CaMg2Bi2 (P-3m1), on the r2SCAN+rVV10 structure by LC-ωPBE → computed E_g 4.8 eV
CdCuO₆Se₂ (P2₁/c) by revTPSS (remark: in its own antiferromagnetic order) → net magnetic moment μ 0.0 μB/atom
Magnéli phase V5O9 (P-1) by r2SCAN0 → computed E_g 2.6 eV [experiment: band gap = 0.2 eV]
TiCl₄ (titanium tetrachloride) (P2₁/c) by SCAN → unit-cell parameter a 9.807 Å, b-axis length 6.545 Å, lattice constant c 9.873 Å, unit-cell angle β 101.96 degrees
B2 LuPd by OFR2 → unit-cell parameter a 3.396 Å [experiment: a = 3.415 Å (diffraction)]
GeIr (Pnma) by DFT (LDA) → formation energy -0.3 eV/atom [experiment: formation enthalpy = -66.21 kJ/mol (direct synthesis calorimetry)]
LiEuPSe4 (Ama2) by r2SCAN+rVV10 → unit-cell parameter a 9.756 Å, b-axis length 9.840 Å, lattice constant c 7.331 Å [experiment: a = 10.559, b = 10.415, c = 6.492 Å (crystal structure refinement, on the paper's own axes)]
O₂₁Se₆Sr₄V₂ (Fdd2) by DFT-PBEsol → formation energy -1.8 eV/atom
SnF₄ (tin(IV) fluoride) (I4/mmm) by r2SCAN0 → formation energy -2.7 eV/atom [experiment: formation enthalpy = -1171 kJ/mol, or -2.428 eV/atom]
SrCrO₄ (strontium chromate) (P2₁/c) by DFT-PBEsol → V/N 14 Å³ per atom [experiment: volume = 14.26 Å³/atom (diffraction)]
SmPO₄ (samarium phosphate) (P2₁/c) by HSEsol → V/N 12 Å³ per atom [experiment: volume = 11.85 Å³/atom (diffraction)]
rhombohedral Sb (R-3m) by PBEsol, Reuss's bound, as under hydrostatic pressure → bulk modulus 43 GPa [experiment: bulk modulus = 39.7 GPa (298 K, high-pressure X-ray diffraction)]
fersmite (calcium metaniobate) by PBE+D3 → formation energy -2.9 eV/atom [experiment: formation enthalpy = -2664 kJ/mol, or -3.068 eV/atom (powder, 298.15 K)]
alpha-tin monosulfide (Pnma), geometry optimized at the r²SCAN+rVV10 level by DFT-PBEsol (remark: on the structure from r²SCAN+rVV10) → high-frequency dielectric constant 14.7 [experiment: electronic permittivity = 19 (single crystal, along b, 300 K, oscillator fit to polarised far-infrared reflectivity)]
FeSb2O4 (P42/mbc) by vdW-DF3-opt2 → formation energy -1.3 eV/atom
hexagonal Sc3In (P63/mmc) by SCAN → V/N 23 Å³ per atom [experiment: volume = 23.13 Å³/atom (diffraction)]
Cs4Ge(P2Se6)2 (Pca21) by DFT-r2SCAN → formation energy -0.7 eV/atom
spinel zinc chromite by r2SCAN0 → computed minimum direct band gap 6.14 eV
α-bismuth oxide (P2₁/c), at the r²SCAN equilibrium geometry by G0W0 and the Wannier-Mott model, for the lowest exciton, which may be dark or indirect (remark: estimated for the indirect exciton, with the direct one at 3.58 eV, and with the binding by the Wannier–Mott model) → computed optical band gap 3.41 eV [experiment: band gap = 2.8 eV (approximate)]
brucite magnesium hydroxide (P-3m1) by r2SCAN+rVV10 → NAC-corrected ω_max at Γ 3844 cm⁻¹
Pb4FeSb6S14 (P21/c) by BLYP (remark: it relaxed far from the starting structure) → computed minimum direct band gap 0.39 eV
cadmium chromium sulfide thiospinel by r2SCANh → computed E_g 2.0 eV [experiment: optical gap = 1.6 eV (spinel, 300 K, approximate)]
EuK₂Se₅Si (P2₁/c) by optB88-vdW → spin moment per Eu atom 6.76 μB
cubic copper nitride, at the r²SCAN equilibrium geometry by PBE0 → computed E_g 1.5 eV [experiment: optical gap = 1.92 eV (anti-ReO3, UV-vis absorption)]